Simulation summary

Within optB88-vdW, tellurobismuthite (Bi$_2$Te$_3$) is found to have a computed direct gap E$_g$^dir of 0.37 eV. Experimentally, it has a smallest direct gap of 0.18 eV.

Within rev-vdW-DF2, rock-salt ZrN in Fm-3m is found to have an elastic stiffness c33 of 561 GPa, an elastic stiffness c44 of 118 GPa and an elastic stiffness c66 of 118 GPa. As measured, ZrN (Fm-3m) has a C44 of 138 GPa (295 K, neutron scattering).

AgAsSe2 in R-3m was studied in SCAN, where its unit-cell parameter a equals 3.885 Å and its cell parameter along the c axis equals 19.506 Å. In the lab, AgAsSe2 (R-3m) shows a = 3.915, c = 20.376 Å (diffraction).

Within vdW-DF3-opt2, B2 ScRu in Pm-3m is found to have a unit-cell parameter a of 3.182 Å. In the lab, ScRu (Pm-3m) shows a = 3.203 Å (CsCl type).

Within PBEsol, at 300 K with vibrations, on the crystal relaxed again in that, wurtzite-derived BeSiN$_2$ is found to have a mean atomic volume of 8.4 Å³ per atom. Measurements on it find a volume of 8.36 Å³/atom (diffraction).

PtHg in P4/mmm was studied in PBE, where its longitudinal sound speed equals 3.26 km s⁻¹, its transverse sound velocity equals 1.38 km s⁻¹ and its characteristic Debye temperature Θ equals 176 K. In the lab, PtHg (tetragonal, P4/mmm) shows a Debye temperature of 206 K (199Hg Mössbauer recoil-free fraction).

orthorhombic GeSe was studied in r2SCAN, where its ε$_∞$ equals 11.1.

Within r2SCAN+U, chalcocyanite (CuSO$_4$) is found to have a computed band gap of 2.09 eV.

trirutile CoTa$_2$O$_6$ was studied in revPBE+D3 (remark: D3 may have made this false), where its ε$_∞$ equals 6.55.

Within optB88-vdW, Sc3CrO6 in R-3 is found to have a total magnetic moment per atom of 0.30 μB per atom.

orthorhombic Ba$_2$YCu$_4$O$_8$ (barium yttrium copper oxide) in Cmmm, orthorhombic was studied in revPBE+D3, where its unit-cell parameter a equals 3.890 Å, its cell parameter along the b axis equals 27.102 Å and its cell parameter along the c axis equals 3.834 Å. As measured, it has a = 3.868, b = 27.15, c = 3.834 Å (11 K, diffraction, on the paper's own axes).

monoclinic Ca$_5$(BO$_3$)$_3$F in Cm, monoclinic was studied in vdW-DF-cx, where its heat of formation equals -3.11 eV atom⁻¹.

CsCl-type CsI in Pm-3m, cubic was studied in r2SCAN+D4, where its TO(Γ) frequency equals 59.9 cm-1. Experimentally, CsI (Pm-3m) has a zone-centre TO phonon of 64.2 cm⁻¹ (CsCl type, infrared absorption).

rock-salt LiCl in Fm-3m was studied in optB86b-vdW, where its mean atomic volume equals 16.5 Å³ per atom. Experiment gives it a volume of 17.00 Å³/atom (diffraction).

Within r2SCAN, orthorhombic CsCuZrS$_3$ (cesium copper zirconium sulfide) in Cmcm, orthorhombic is found to have a heat of formation of -1.50 eV atom⁻¹.

orthorhombic Ir$_2$S$_3$ (iridium sulfide) in Pbcn, orthorhombic was studied in SCAN, where its unit-cell parameter a equals 8.467 Å, its cell parameter along the b axis equals 6.001 Å and its cell parameter along the c axis equals 6.141 Å.

Within r2SCAN, L12 FePd3 in Pm-3m is found to have a unit-cell parameter a of 3.861 Å. Measurements on it find a = 3.849 Å.

bismuthinite (Bi$_2$S$_3$) was studied in PBE0, Reuss's bound, as under hydrostatic pressure, where its compression modulus equals 20 GPa. In the lab, it shows a bulk modulus of 36.6 GPa.

Within r2SCAN+D3, rhombohedral BiI$_3$ in R-3, rhombohedral is found to have a unit-cell parameter a of 7.584 Å and a cell parameter along the c axis of 20.999 Å. Measurements on BiI3 (R-3) find a = 7.525, c = 20.703 Å (trigonal layered).

trigonal Na$_2$SO$_3$ in P-3, trigonal was studied in MS2, where its unit-cell parameter a equals 5.444 Å and its cell parameter along the c axis equals 6.066 Å. Experimentally, Na2SO3 (P-3) has a = 5.459, c = 6.165 Å.

Within BLYP, lillianite (Pb$_3$Bi$_2$S$_6$) is found to have a heat of formation of -0.47 eV atom⁻¹.

Within r2SCANh, cubic CoSe2 in Pa-3 is found to have a unit-cell parameter a of 5.918 Å. When it is measured, a = 5.85 Å (C2 (pyrite type)).

Within rVV10, paraguanajuatite (Bi$_2$Se$_3$) is found to have a unit-cell parameter a of 4.238 Å and a cell parameter along the c axis of 29.048 Å. Experimentally, it has a = 4.129, c = 28.6 Å (C33).

rock-salt GdN was studied in r2SCAN+D3, where its unit-cell parameter a equals 4.953 Å. As measured, it has a = 4.999 Å.

Within rVV10, α-W is found to have an elastic stiffness c33 of 508 GPa, an elastic stiffness c44 of 148 GPa and an elastic stiffness c66 of 148 GPa. When W (Im-3m) is measured, the C44 is 151.4 GPa (cubic, single crystal, 293 K).

Within PBE0, kyawthuite (BiSbO4) in C2/c is found to have an ε$_∞$ of 4.58.

Within r2SCAN+D4, orthorhombic Rb$_3$Ti$_3$O(PO$_4$)$_3$(P$_2$O$_7$) in Pca2$_1$, orthorhombic is found to have a heat of formation of -2.79 eV atom⁻¹.

defect chalcopyrite ZnGa$_2$S$_4$ was studied in r2SCAN, where its mean atomic volume equals 20.9 Å³ per atom.

Within HSE06, cubic Tb$_3$Fe$_5$O$_{12}$ (terbium iron oxide) in Ia-3d, cubic (remark: 4f moments left out) is found to have a Fe spin moment of 4.02 μB.

monoclinic NaCeP$_2$Se$_6$ in P2$_1$/c, monoclinic was studied in PBE, where its heat of formation equals -0.76 eV atom⁻¹.

orthorhombic CsGdCdSe$_3$ (cesium gadolinium cadmium selenide) in Cmcm, orthorhombic was studied in vdW-DF2, where its heat of formation equals -1.43 eV atom⁻¹.

Ge-I was studied in r2SCAN, at 300 K with vibrations, where its mean atomic volume equals 23.0 Å³ per atom. Measurements on it find a volume of 22.64 Å³/atom (298 K, diffraction).